## TlZnMoO$_4$(OH) [P2$_1$]
DD-r²SCANH with spin-orbit coupling results
smallest vertical gap relative to the band gap E$_g$, both from DD-r2SCANH: 0.07 eV

## LaPaO$_4$ [R-3m], temperature: 300
Boltzmann equation in r²SCAN results
lattice thermal conductivity (κ$_{xx}$ + κ$_{yy}$ + κ$_{zz}$)/3 at 300 K in r2SCAN: 9.6 W m⁻¹ K⁻¹

## BeHfF6 [C2/c]
DFT (r2SCAN) results
ρ: 4.74 g cm⁻³
formation energy with respect to competing phases: 3 meV atom⁻¹
cohesive energy per atom: 5.79 eV per atom

## Mg$_5$Zn$_3$Ta$_4$O$_{18}$ [P3]
the Bethe-Salpeter equation (on r²SCAN's bands) results
total oscillator strength f$_{tot}$ of the first bright exciton: 0.21 per nm³
singlet–triplet exchange splitting of the lowest exciton: 157.3 meV
oscillator strength of the first bright exciton along its strongest polarization direction: 0.3 per nm³
BSE binding energy of the lowest singlet exciton: 0.595 eV
first bright exciton energy above S$_1$: 0.000 meV
energy of the first non-dark singlet exciton relative to the lowest singlet: 0.000 meV

## NiP$_2$ (nickel diphosphide) [P2$_1$/c]
DFT (r2SCAN) results
ρ: 4.77 g cm⁻³
formation energy with respect to competing phases: 118 meV atom⁻¹
cohesive energy per atom: 4.13 eV per atom
DOS at E$_F$: 0.08 per eV per atom
lab value: NiP2 (C2/c): density = 4.576 g/cm³ (x-ray)

## Sc$_2$TiN$_3$ [P-3m1]
DFT (PBEsol) results
volume: 10.4 A^3/atom

## PbBr2 [Fm-3m]
r²SCAN+rVV10 results
formation enthalpy: -1.01 eV per atom
lab value: PbBr2 (Pnma): formation enthalpy = -66 kcal/mol, or -0.954 eV/atom (298 K)

## Mn5Si3-type Zr$_5$Si$_3$, temperature: 1600
PET-MAD, by classical dynamics at 300 K results
linear thermal expansivity at 300 K by molecular dynamics using a universal machine-learned force field: 7.5 ×10⁻⁶ K⁻¹

## ZnBeGeO$_4$ [Pnma]
DFT (r2SCAN) results
net magnetization: 0.00 μ_B/atom

## CaY$_2$SbPo$_2$ [P-3m1]
r²SCAN+rVV10 results
transport spin polarization (negative if minority spins dominate): 0.0 %

## Li3BaC2 [C2/m]
DFT (PBEsol) results
net magnetization: 0.00 μ_B/atom

## ZrTc2 [I41/amd]
DFT (r2SCAN) results
ρ: 9.35 g cm⁻³
cohesive energy per atom: 6.40 eV per atom
DOS at E$_F$: 1.162 per eV per atom

## Na$_2$WO$_4$ (sodium tungstate) [C2/c]
DFT (r2SCAN) results
formation enthalpy: -2.28 eV per atom
lab value: Na2WO4 (Fd-3m): formation enthalpy = -369 kcal/mol (298 K)

## SnTaS$_2$ [P6$_3$/mmc]
r²SCAN+rVV10 results
net magnetization: 0.00 μ_B/atom

## LaOs$_2$Ge$_2$ [I4/mmm]
r²SCAN+rVV10 results
electric field gradient V$_{zz}$ at the La site: -19.81 10²¹ V/m²
EFG asymmetry parameter η at La: 0.00
highest zero-field ¹³⁹La quadrupole resonance frequency: 21.14 MHz

## LaB2C4 [Cmmm]
DFT (PBEsol) results
constant-volume pressure rise per kelvin at 300 K from DFT-PBEsol: 1.52 MPa/K

## SnSiO$_4$ [I4$_1$/amd]
DFT (r2SCAN) results
effective mass of electrons: 0.31 m₀

## Pb$_2$SnCl$_6$ [P2$_1$2$_1$2$_1$]
r²SCAN+rVV10 results
calculated energy gap: 3.57 eV

## Li$_2$ZnTiO$_4$ [I-4]
DFT (r2SCAN) results
net magnetization: 0.00 μ_B/atom

## HgPtS2 [P21/c]
r²SCAN+rVV10 results
formation enthalpy: -0.37 eV per atom

## KTeO$_2$F [P2$_1$/m]
DFT (r2SCAN) results
maximum zone-center phonon frequency without the nonanalytic correction: 828 1/cm

## CaTiO$_3$ (calcium titanate) [R-3]
DFT (r2SCAN) results
calculated energy gap: 4.15 eV
lab value: CaTiO3 (Pnma): band gap = 3.2 eV (powder, 295 K, UV-vis absorption)

## KGaSe$_2$ [C2/c]
r²SCAN+rVV10 results
net magnetization: 0.00 μ_B/atom

## FeNiP$_4$ [P2$_1$]
r²SCAN+rVV10 results
net magnetization: 0.00 μ_B/atom